Within GGA-PBE, ordered Ta0.25Nb0.75Co2 (#160) (+1.6% strain applied along the [0001] axis) is found to have a volume of 12.7 Å³/atom. Within MACE-MPA-0+D3(BJ) (machine-learned potential), ordered Mg0.25Cd0.5Hg0.25Te (#8) (remark: without LO-TO splitting) is found to have a top optical phonon of 238 cm-1. BaSrZr2O6 (P4/mmm) was studied in GGA-PBEsol, where its computed smallest direct gap equals 3.278 eV. GaAlN2 (P3m1) (-3.6% biaxial strain in the (0001) plane) was studied in LAK, where its mean electron mass equals 0.29 m_e. Within DFT-LDA, Cs2Ge2Cl3Br3 (Cm) is found to have a shear modulus (Hill average) of 14.75 GPa and a Young's modulus (Hill average) of 36.75 GPa. ordered Al0.5Ga0.5As (#156) (in the unit cell of AlGaP2) was studied in GGA-PBEsol (remark: doubtful), where its static permittivity equals 11.9. Within SevenNet-0 (machine-learned potential), PbCdSeTe (R3m) (+3% uniaxial strain along [11-20], other dimensions held) is found to have an energy relative to the unstrained cell of 4.017 meV/atom and a uniaxial stress, positive in tension of 1.317 GPa. GdAgAl3 (I4mm) was studied in GGA-PBEsol, where its computed band gap equals 0.00 eV. Within GGA-PBE, In6MoO12 (#148) (remark: doubtful: it includes the strain energy of another functional's geometry) is found to have an energy of formation of -1.60 eV/atom. ordered Hf0.25Zr0.25Ti0.5GeSi (#21) (-0.75% strain applied along the [010] axis) was studied in r2SCAN meta-GGA, where its lattice constant a equals 8.652 Å, its lattice constant b equals 8.782 Å, its lattice constant c equals 5.044 Å, its density equals 6.657 g/cm³, its mean distance to the nearest neighbour equals 2.616 Å and its shortest distance from Ti to its first shell of neighbours equals 2.641 Å. Within GGA-PBE, Cu3In3Sb2 (Pmm2) is found to have an energy of formation of 0.10 eV/atom. Within GGA-PBEsol, ordered Ge0.75Si0.25 (#156) (shear strain of +4.5% between the [0001] and [11-20] directions) is found to have a lowest optical phonon at the zone centre (negative if imaginary) of 57.39 cm⁻¹. Si5C4Ge (I-4) (-0.5% biaxial strain in the (001) plane) was studied in vdW-DF-cx, where its computed smallest direct gap equals 0.971 eV. In8P3As5 (Pm) (-1% biaxial strain in the (001) plane) was studied in GFN1-xTB (tight binding), where its volume equals 27.2 Å³/atom. Within GGA-PBEsol, RbYTe2 (#194) is found to have a computed band gap of 1.21 eV. Within rVV10, Sn4C3Ge (#160) is found to have a volume of 19.8 Å³/atom. Within GFN1-xTB (tight binding), ordered Mo0.5W0.5S2 (#187) (+1% (0001) biaxial strain, out-of-plane dimension fixed) (remark: doubtful: it relaxed to a cell whose proportions differ from the given one's by over 8%) is found to have a computed band gap of 0.73 eV. Experimentally, unstrained Mo0.5W0.5S2 (alloy, P63/mmc) has a band gap of 1.4 eV (photoluminescence at ambient conditions). Within GGA-PBEsol, Nb4VSe8 (#194) (at 8 GPa) is found to have a net moment of 0.12 μB/atom. Within GW (G0W0 from PBEsol), ZrHfO4 (P-4m2) is found to have a computed band gap of 6.00 eV. Within PET-OMAD-S (machine-learned potential), GaSe (#194) (+3% (11-20) biaxial strain, out-of-plane dimension fixed) is found to have an energy relative to the unstrained cell of 15.75 meV/atom and a mean in-plane stress, positive in tension of 3.747 GPa. Within HSE06 hybrid DFT, 6H-SiC (P63mc) is found to have a computed smallest direct gap of 4.153 eV. In experiments on SiC (3C, F-43m), the smallest direct gap is 6.0 eV (298 K). GeAs2S2Te2 (Imm2) was studied in GGA-PBE, where its computed band gap equals 0.00 eV. Within r²SCAN+D3(BJ), ordered Ta0.5Nb0.5WS4 (#1) (-3% (100) biaxial strain, out-of-plane dimension fixed) is found to have an energy relative to the unstrained cell of 32.48 meV/atom and a mean in-plane stress, positive in tension of -9.539 GPa. TiMo7 (C2/m) (-1% uniaxial strain along [001]) was studied in r2SCAN meta-GGA, where its longest distance from Mo to its first shell of neighbours equals 2.758 Å and its mean transverse strain equals 0.346 %.